Simulation summary

1. TlSe-type InGaSe<sub>2</sub>(100) [I4/mcm, #140], slab thickness = 8.1 Å: HSE electronic density of states near the Fermi level (within about 0.2 eV) 0.092 states/eV per atom
2. rhombohedral NdTlSe<sub>2</sub> [R-3m, #166]: HSE (remark: not the ground state) largest on-site spin moment 2.863 μ_B
3. MgHg2Zn2Te5 [Imm2], (100) surface, 8.9 Å film: r²SCAN electron affinity (EA) 4.02 eV
4. tetragonal ScRhCu<sub>2</sub>(100) [I4/mmm, #139], slab thickness = 7.3 Å: GGA-PBEsol calculated band gap 0.00 eV
5. monoclinic B<sub>24</sub>AuSi<sub>7</sub> [Cm, #8], closely spaced dopants: HSE (remark: doubtful: it includes the strain energy of another functional's geometry) pairwise interaction energy ΔE<sub>int</sub> (positive = repulsive) -0.231 eV
6. hexagonal La<sub>2</sub>CuAl<sub>3</sub> [P6<sub>3</sub>/mmc, #194], neutral point defect Vac<sub>Al</sub>, 36 atoms/cell: r²SCAN+SOC electronic density of states near the Fermi level (within about 0.4 eV) 0.557 states/eV per atom
7. rhombohedral Mg<sub>2</sub>Sc<sub>2</sub>Ag<sub>3</sub> [R-3m, #166]: GGA-PBEsol elastic modulus C<sub>33</sub> 100.3 GPa, elastic modulus C<sub>44</sub> 21.33 GPa, Hill-averaged Poisson ratio 0.329, longitudinal wave velocity of the polycrystalline aggregate 4.265 km s⁻¹, polycrystalline shear wave velocity 2.153 km s⁻¹, Debye characteristic temperature from elastic data 264.5 K
8. RbScS2 [R-3m], (11-20) surface, 5.7 Å film: HSE IP 4.66 eV
9. tetragonal Ca<sub>4</sub>GeTe<sub>4</sub>Se [I4, #79]: HSE cell volume per atom 30.8 A^3/atom
10. orthorhombic Sr<sub>2</sub>PdZn<sub>3</sub>Ga<sub>4</sub> [C222, #21], point defect Sn<sub>Zn</sub> (5-fold site), sublattice concentration 1/9: r²SCAN substitution energy -0.02 eV
11. orthorhombic Ru<sub>3</sub>Ga<sub>2</sub>Al(010) [Cmmm, #65], slab thickness = 6.3 Å: GGA-PBEsol work function φ 4.72 eV
12. cubic ZrPtCuAl [F-43m, #216]: GGA-PBEsol electronic density of states near the Fermi level (within about 0.2 eV) 0.368 states/eV per atom, average v<sub>F</sub> 3.685 10⁵ m/s, polycrystalline shear modulus in the Voigt-Reuss-Hill approximation 30.10 GPa, isotropic Young's modulus in the Voigt–Reuss–Hill (VRH) scheme 85.25 GPa, elastic modulus C<sub>11</sub> 193.7 GPa, elastic modulus C<sub>12</sub> 156.8 GPa
13. rhombohedral Sn<sub>2</sub>Te<sub>2</sub>Se [R-3m, #166], ultrathin sheet, 1 monolayer: optB86b-vdW (remark: doubtful: it includes the strain energy of another functional's geometry) formation enthalpy -0.21 eV/atom
14. Pb6SnSe4Te3 [Cm], neutral Te-on-Se antisite (site 2 of 4), 42-atom cell, from the pure elements: PET-OMAD-S (machine-learned potential) defect formation enthalpy ΔH<sub>f</sub> 0.35 eV
15. tetragonal RuAl<sub>2</sub>(001) [I4/mmm, #139], slab thickness = 12.6 Å: r²SCAN work function φ 2.91 eV
16. monoclinic Pt<sub>3</sub>TeSe<sub>2</sub>S<sub>3</sub> [Cm, #8]: TM electronic density of states near the Fermi level (within about 0.4 eV) 0.198 states/eV per atom
17. Cu3Zn [Pm-3m], (111) surface, 8.4 Å film: DFT-LDA calculated band gap 0.00 eV
18. tetragonal BaRhIrSn<sub>2</sub> [I-4m2, #119], point defect K<sub>Ba</sub>, sublattice concentration 1/5: r²SCAN unit cell dimension a 4.466 Å, c 12.05 Å, mean distance between the dopant and its 16 nearest neighbours 3.661 Å, relative change in volume per atom -0.727 %
19. CuSbS2 [C2/c]: HSE (remark: doubtful: it includes the strain energy of another functional's geometry) formation enthalpy -0.15 eV/atom [measured: CuSbS2 (Pnma): formation enthalpy = -127 kJ/mol, or -0.329 eV per atom (at 298 K, by electromotive force measurements)]
20. tetragonal Ca<sub>3</sub>Cu<sub>2</sub> [P4/mbm, #127], point defect Pt<sub>Cu</sub>, sublattice concentration 1/12: DFT-LDA (remark: doubtful: it includes the strain energy of another functional's geometry) substitution energy -2.15 eV
21. tetragonal ZrAu<sub>2</sub>Al<sub>2</sub> [P4/nmm, #129]: r²SCAN cell volume per atom 18.1 A^3/atom
22. trigonal CdCo<sub>2</sub>F<sub>6</sub>(10-10) [P-31m, #162], slab thickness = 13.4 Å: PBEsol+DMFT calculated band gap 4.11 eV
23. TaGa<sub>2</sub>Al, (100) thin film, thickness ≈ 11 Å, indexed as {110} in the underlying tetragonal cell, In substituted for the outermost Al: HSE calculated band gap 0.00 eV
24. monoclinic Cs<sub>2</sub>NiP<sub>2</sub>S<sub>6</sub> [P2<sub>1</sub>/c, #14], point defect Ba<sub>Cs</sub>, sublattice concentration 1/8: DFT-LDA net μ<sub>spin</sub> per cell 7 μ_B, largest on-site spin moment 1.147 μ_B
25. delafossite ScCuO2 [R-3m], Al substituting for Sc, 1 in 7: r²SCAN substitution energy 1.77 eV
26. Ti2NbCN2 [I4mm]: r²SCAN unit cell dimension a 3.057 Å, c 13.04 Å
27. orthorhombic BaAlInPo<sub>4</sub> [I222, #23]: PET-MAD-S 1.6 (machine-learned potential) bulk elastic modulus 21 GPa
28. monoclinic PbGe<sub>3</sub>STe<sub>3</sub> [Cm, #8]: GGA-PBEsol D<sub>calc</sub> 6.681 g cm⁻³, average nearest-neighbor distance 2.772 Å, unit cell dimension a 14.05 Å, lattice constant b 4.168 Å, c 7.221 Å, β (conventional cell) 99.05 deg
29. trigonal Ni<sub>4</sub>Co<sub>8</sub>PdPt<sub>3</sub> [P3m1, #156]: r²SCAN electronic density of states near the Fermi level (within about 0.4 eV) 0.835 states/eV per atom, spin polarization near E<sub>F</sub> -67.51 %, largest on-site spin moment 1.945 μ_B
30. tetragonal Cr<sub>3</sub>Al<sub>4</sub>(100) [I4/mmm, #139], slab thickness = 4.5 Å: GGA-PBEsol (remark: doubtful) surface energy per unit area 2.32 J m⁻²
31. tetragonal Hf<sub>4</sub>ZrC<sub>5</sub>(110) [I4/m, #87], slab thickness = 15.5 Å: HISS electronic density of states near the Fermi level (within about 0.2 eV) 0.074 states/eV per atom
32. YNi2Ga [P63/mmc], neutral C interstitial, 32-atom cell: GGA-PBEsol electronic density of states near the Fermi level (within about 0.4 eV) 0.605 states/eV per atom